Calculated properties

[DFT-PBEsol] MgZnO2 (R-3m), +1.2% biaxial strain in the (0001) plane: elastic strain energy = 2.791 meV/atom, mean in-plane stress (negative in compression) = 4.140 GPa
[DFT-r2SCAN] Ti3IrSi4 (No. 6), (001)-plane biaxial strain: -1.6%: longest Ir–X distance (X = first-shell neighbor) = 2.647 Å, strain along the (001) plane normal = 2.111 %
[DFT-PBE] ordered Ge0.25Si0.75 (No. 156), +1.6% strain along [0001], no Poisson relaxation (remark: without LO-TO splitting): highest phonon wavenumber at q = 0 (without LO–TO splitting) = 475 1/cm [experiment: Ge0.25Si0.75 (diamond-type random alloy, Fd-3m): highest zone-centre phonon 502 cm⁻¹ (film, 300 K, Raman scattering)]
[HSE06+D3(BJ)] LaAgO2 (R-3m), at 10 GPa: calculated E_gap = 4.14 eV